rMGGAC gives BaMnWO6 [P312] (remark: doubtful) a conduction-band effective mass of 2.60 mₑ.
DFT (PBEsol) gives BaAgGaSn2 [I4mm] (remark: without LO-TO splitting) a highest Γ-point phonon frequency of 190 cm-1.
r2SCAN+rVV10 gives orthorhombic W2TiMoSe8 [Pmm2] (shear strain of +2.25% between the [010] and [100] directions) a lowest optical phonon frequency at Γ (imaginary shown as negative) of 20.94 cm-1.
RS-DDH gives monoclinic BeInAlSe2S2 [C2] a calculated bandgap energy of 2.97 eV.
DFT-LDA predicts that trigonal Mg2Zn2S3Se [P3m1] (+2% axial strain in the [11-20] direction) has a cell volume per atom of 21.2 Å^3/atom.
PET-MAD-S 1.6+D3(BJ) (machine-learned potential) gives Rb4AlGa3Si2Ge2 [Imm2] (+2.4% uniaxial strain along [001], other dimensions held) a lowest optical phonon frequency at Γ (imaginary shown as negative) of 47.81 cm-1.
r2SCAN meta-GGA predicts that orthorhombic NbWMo2 [Imm2] has a resistivity ρ at 300 K of 4.6 μΩ cm.
WC predicts that rhombohedral Nb2Ni3Co [R-3m] has a near-Fermi-level density of states (DOS, window half-width ≈ 0.2 eV) of 1.544 states/eV per atom.
DFT (PBEsol) gives double perovskite Cs2NaInCl6 a cell volume per atom of 28.9 Å^3/atom.
PET-OMat-S (machine-learned potential) predicts that tetragonal Hf2MnRh [P4/mmm] has a lowest optical phonon frequency at Γ (imaginary shown as negative) of 82.77 cm-1.
DFT (PBEsol) gives Ta3Cu2 [I4/mmm] a compression modulus of 197 GPa.
HSE06 hybrid DFT predicts that hexagonal YSi2 [P6/mmm] (+0.8% axial strain in the [0001] direction) has a calculated bandgap energy of 0.00 eV. Measurements on unstrained YSi2 (phase not stated) find a band gap of 0 eV (metallic, no gap).
DFT (PBEsol) gives rhombohedral MgCd2Zn2O5 [R3m] (under biaxial strain of +2% in the (10-10) plane) a calculated bandgap energy of 0.17 eV.
r2SCAN+SOC gives monoclinic Hf4SSe5Te2 [Pm] a near-Fermi-level density of states (DOS, window half-width ≈ 0.4 eV) of 0.285 states/eV per atom.
HSE06 hybrid DFT predicts that tetragonal Rb4TlBr5 [I4] has a ΔEf of -1.74 eV atom⁻¹.
DFT (PBEsol) predicts that defect chalcopyrite ZnGa2Se4 [I-4] has a theoretical density of 5.252 g/cm3, an average nearest-neighbor distance of 2.427 Å, a unit-cell parameter a of 5.505 Å, a cell parameter along the c axis of 10.87 Å and a mean separation ⟨d⟩ between gallium and its 4 closest neighbors of 2.424 Å. When it is measured, the density is 5.21 g/cm³ (defect chalcopyrite, structure assignment uncertain) and a = 5.496, c = 10.99 Å (defect chalcopyrite, 298 K, structure uncertain).
PET-OMat-S (machine-learned potential) predicts that orthorhombic Sc4PAs3 [Cmmm] (-3% axial strain in the [010] direction) has a strain energy Es of 11.97 meV atom⁻¹ and a uniaxial stress (tension positive) of -6.693 GPa.
PET-OMAD-S (machine-learned potential) gives cubic SrYAl4 [F-43m] (+1% biaxial strain in (110), no Poisson relaxation) (remark: without LO-TO splitting) a highest Γ-point phonon frequency of 326 cm-1.
DFT-LDA gives orthorhombic Mo2PtNi [Pmmm] (remark: without LO-TO splitting) a highest Γ-point phonon frequency of 267 cm-1.
SevenNet-l3i5 (machine-learned potential) gives CaPd5Si [P4/mmm] an arithmetic mean of the Voigt and Reuss shear moduli of 41.38 GPa, a Young's modulus (Voigt–Reuss–Hill average) of 111.5 GPa, an elastic constant C11 of 168.2 GPa, an elastic constant C12 of 109.3 GPa, an elastic constant C13 of 92.62 GPa and an elastic constant C33 of 167.8 GPa.
DFT (PBEsol) predicts that cubic CaLaCoGa [F-43m] (remark: not the ground state) has a cell volume per atom of 22.2 Å^3/atom.
DFT (PBEsol) predicts that tetragonal Mn2RuGa3 [P4/mmm] (remark: doubtful: it relaxed to a cell whose proportions differ from the given one's by over 8%) has a net magnetization of 0.69 μ_B/atom.
HSE06 hybrid DFT predicts that tetragonal MgGa2GeN4 [I-42m] (-1.5% axial strain in the [001] direction) (remark: without LO-TO splitting) has a highest Γ-point phonon frequency of 748 cm-1.
r2SCAN+SOC predicts that CsCl-type TiRu has a cell volume per atom of 14.4 Å^3/atom. Experiment gives TiRu (Pm-3m) a volume of 14.47 Å³/atom (diffraction).
r2SCAN meta-GGA gives Cs2KRhCl6 [Fm-3m] (remark: without LO-TO splitting) a highest Γ-point phonon frequency of 320 cm-1.
r2SCAN meta-GGA predicts that orthorhombic Sr2OIBr [Ima2] (+1.5% biaxial strain in (100), no Poisson relaxation) has a static relative permittivity of 11.2.
DFT (PBEsol) gives tetragonal Ag2CuTaTe4 [P-42m] an orientationally averaged effective hole mass (harmonic average) of 0.499 mₑ, an arithmetic mean of the Voigt and Reuss shear moduli of 14.41 GPa, a Young's modulus (Voigt–Reuss–Hill average) of 36.51 GPa, an elastic constant C11 of 49.73 GPa and an elastic constant C12 of 12.68 GPa.
DFT-LDA gives La2RuZn3 [R-3m] a near-Fermi-level density of states (DOS, window half-width ≈ 0.2 eV) of 0.791 states/eV per atom.
HSEsol gives rhombohedral BaPd2Zn [R-3m] a cell volume per atom of 22.8 Å^3/atom.
r2SCAN meta-GGA predicts that AlB2-type ZrB2 [P6/mmm] (+1.5% shear strain between [0001] and [1-100]) (remark: doubtful) has an intraband plasma frequency ωp (isotropic average) of 4.588 eV.
HISS predicts that tetragonal YRu2P2 [I4/mmm] has a calculated bandgap energy of 0.00 eV.
DFT (PBEsol) gives monoclinic LaGa2Cu3O6 [C2/m] (remark: doubtful: it relaxed to a cell whose proportions differ from the given one's by over 8%) an orientationally averaged effective hole mass (harmonic average) of 2.223 mₑ, an arithmetic mean of the Voigt and Reuss shear moduli of 44.22 GPa, a Young's modulus (Voigt–Reuss–Hill average) of 119.7 GPa, a highest Gamma-point phonon wavenumber of the calculated cell of 706.4 cm-1, an excess enthalpy over a mechanical mixture of R-3m LaCuO2 and R-3m GaCuO2 of 86.73 meV atom⁻¹ and a Poisson's ratio νH in the Hill approximation of 0.354.